{"compound": "Y2Ni4GeP3", "space_group": "P4mm", "method": "r2SCAN", "atomic volume [Å3/atom]": 14.4}
{"compound": "Y-Zn compound Y5Zn2", "space_group": "C2/c", "method": "r2SCAN", "atomic volume [Å3/atom]": 28.1}
{"compound": "ordered Mg0.5Zn0.5SiSb0.0625As1.9375", "space_group": "P1", "method": "r²SCANh", "atomic volume [Å3/atom]": 22.5}
{"compound": "cesium thulium zinc telluride (CsTmZnTe3)", "space_group": "Cmcm", "method": "r²SCAN+rVV10", "atomic volume [Å3/atom]": 34.9, "measured": "volume 34.86 Å³/atom (153 K, diffraction)"}
{"compound": "Mg-Ni-Zn compound MgNi4Zn8", "space_group": "I4/mmm", "method": "r2SCAN", "atomic volume [Å3/atom]": 13.4}
{"compound": "CeFe6Ga6", "space_group": "Immm", "method": "r2SCAN", "atomic volume [Å3/atom]": 14.6}
{"compound": "Pt-Cu-Al compound PtCu24Al7", "space_group": "Imm2", "method": "r2SCAN", "atomic volume [Å3/atom]": 12.1}
{"compound": "lutetium disilicide (LuSi2)", "space_group": "I4/mmm", "method": "r2SCAN", "atomic volume [Å3/atom]": 17.9, "measured": "LuSi2 (P6/mmm): volume 16.44 Å³/atom (diffraction)"}
{"compound": "molybdenum nickel phosphide (Mo2NiP)", "space_group": "P2_1/m", "method": "r2SCAN", "atomic volume [Å3/atom]": 13.4}
{"compound": "Hg2ZnTeS2", "space_group": "Cmc2_1", "method": "r²SCAN+rVV10", "atomic volume [Å3/atom]": 26.1}
{"compound": "Ta-Nb compound Ta2Nb", "space_group": "P-3m1", "method": "r2SCAN", "atomic volume [Å3/atom]": 18.0}
{"compound": "Rb2SiS3", "space_group": "C2/m", "method": "r²SCAN+rVV10", "atomic volume [Å3/atom]": 29.0, "measured": "volume 29.48 Å³/atom (296 K, diffraction)"}
{"compound": "CuInTe2", "space_group": "I-42d", "system": "no spin", "method": "HSE06+D3", "atomic volume [Å3/atom]": 29.0, "measured": "CuInTe2 (I-42d): volume 29.33 Å³/atom (diffraction)"}
{"compound": "pyrite-type RuS2", "space_group": "Pa-3", "method": "r²SCAN+rVV10", "atomic volume [Å3/atom]": 14.8, "measured": "volume 14.72 Å³/atom (diffraction)"}
{"compound": "ZnIn2GeN4", "space_group": "Pc", "method": "HSE06+D3", "atomic volume [Å3/atom]": 12.9}
{"compound": "PbSb2O6-type strontium metaantimonate", "space_group": "P-31m", "method": "r2SCAN", "atomic volume [Å3/atom]": 14.6, "measured": "volume 14.35 Å³/atom (294 K, diffraction)"}
{"compound": "ordered Mg0.9375Cd0.0625Se0.5S0.5", "space_group": "Fmm2", "method": "r²SCANh", "atomic volume [Å3/atom]": 24.5}
{"compound": "barium bismuth oxide (Ba3Bi2O8)", "space_group": "R-3m", "method": "r2SCAN", "atomic volume [Å3/atom]": 18.6}
{"compound": "orthorhombic cesium orthomolybdate", "method": "HSE06", "atomic volume [Å3/atom]": 24.1, "measured": "volume 23.15 Å³/atom (diffraction)"}
{"compound": "Zr8WMo15O64", "space_group": "Cm", "method": "rev-vdW-DF2", "atomic volume [Å3/atom]": 15.8}
{"compound": "sodium zinc indium telluride (NaZn2InTe4)", "space_group": "I-42m", "method": "r²SCAN+rVV10", "atomic volume [Å3/atom]": 32.4}
{"compound": "Zr8BC7", "space_group": "Fm-3m", "system": "spin polarisation off", "method": "r2SCAN", "atomic volume [Å3/atom]": 13.2}
{"compound": "molybdenum ruthenium boride (Mo2RuB2)", "space_group": "P4/mnc", "method": "r2SCAN", "atomic volume [Å3/atom]": 11.0}
{"compound": "palladium sulfide (Pd3S2)", "space_group": "R32", "method": "r2SCAN", "atomic volume [Å3/atom]": 17.2}
{"compound": "Zr5Sb3P", "space_group": "P6_3/mcm", "method": "r2SCAN", "atomic volume [Å3/atom]": 21.0}
{"compound": "Bi3Sb", "space_group": "R3m", "method": "r²SCAN+rVV10", "atomic volume [Å3/atom]": 34.3}
{"compound": "K-Pd-Sn compound K2Pd2Sn", "space_group": "P-3m1", "method": "r2SCAN", "atomic volume [Å3/atom]": 37.2}
{"compound": "yttrium copper oxide (YCu2O4)", "space_group": "C2/c", "method": "r2SCAN", "atomic volume [Å3/atom]": 10.8}
{"compound": "thallium copper tin telluride (Tl2Cu2SnTe4)", "space_group": "Fmm2", "method": "r2SCAN", "atomic volume [Å3/atom]": 29.2}
{"compound": "Zr2Sb", "space_group": "I4/mmm", "method": "r²SCAN+rVV10", "atomic volume [Å3/atom]": 22.5}
{"compound": "Sb3Te4", "space_group": "R-3m", "system": "spin polarisation off", "method": "r²SCAN+rVV10", "atomic volume [Å3/atom]": 32.0}
{"compound": "strontium beryllium phosphide (Sr2BeP2)", "space_group": "Cmc2_1", "method": "HSE06", "atomic volume [Å3/atom]": 24.7}